{"compound": "Mg2 O3 Zn1", "space_group": "#164", "method": "AM05+U", "computed band gap Eg [eV]": 3.62}
{"compound": "Co3 Mn1", "space_group": "#187", "method": "r²SCAN", "computed band gap Eg [eV]": 0.00}
{"compound": "Sn2S2TeSe", "space_group": "P3m1", "method": "HSE06", "computed band gap Eg [eV]": 0.00}
{"compound": "Pb6 S3 Se1 Te2", "space_group": "#12", "system": "-0.5% biaxial strain in the (100) plane", "method": "PBE", "computed band gap Eg [eV]": 0.51}
{"compound": "WAsI", "space_group": "Pm", "system": "-1.5% biaxial strain in the (001) plane", "method": "vdW-DF-C09", "computed band gap Eg [eV]": 0.00}
{"compound": "L12 Fe₃Pd", "system": "spins alternating (111) planes", "method": "PBE", "computed band gap Eg [eV]": 0.00}
{"compound": "PbZrS3", "space_group": "Pnma", "method": "HSE06@PBE", "computed band gap Eg [eV]": 2.34}
{"compound": "Pt1 Te2", "space_group": "#164", "method": "PBEsol", "computed band gap Eg [eV]": 0.00, "measured": "Pt1 Te2 (1T monolayer, P-3m1): band gap 0.51 eV (monolayer, film, scanning tunneling spectroscopy)"}
{"compound": "antifluorite K₂Te", "method": "GW (G₀W₀@PBE)", "computed band gap Eg [eV]": 3.94}
{"compound": "Nb1 Pt3 S6 Se2", "space_group": "#10", "system": "-3% biaxial strain in the (100) plane, other dimensions held", "method": "GFN1-xTB (tight binding)", "computed band gap Eg [eV]": 0.00}
{"compound": "Ge1 O6 Pb2", "space_group": "#5", "method": "GW (G₀W₀@PBE)", "computed band gap Eg [eV]": 0.53}
{"compound": "Ge3 Si2 Sn1", "space_group": "#119", "method": "PBEsol", "remark": "doubtful: the gap is so narrow that the bands may be crossed or inverted", "computed band gap Eg [eV]": 0.08}
{"compound": "Nb2 O9 Rb3 Ta1", "space_group": "#8", "system": "on the lattice of K3TaNb2O9", "method": "HSE06@PBE", "computed band gap Eg [eV]": 3.83}
{"compound": "cubic Rb₃Bi", "system": "+1.6% uniaxial strain along [110]", "method": "r²SCAN", "computed band gap Eg [eV]": 0.52}
{"compound": "Cd1 Pb1 Se1 Te1", "space_group": "#156", "method": "PBE", "computed band gap Eg [eV]": 0.58}
{"compound": "CdI2-type FeBr2", "space_group": "P-3m1", "system": "+0.5% uniaxial strain along [11-20]", "method": "LDA", "computed band gap Eg [eV]": 0.00}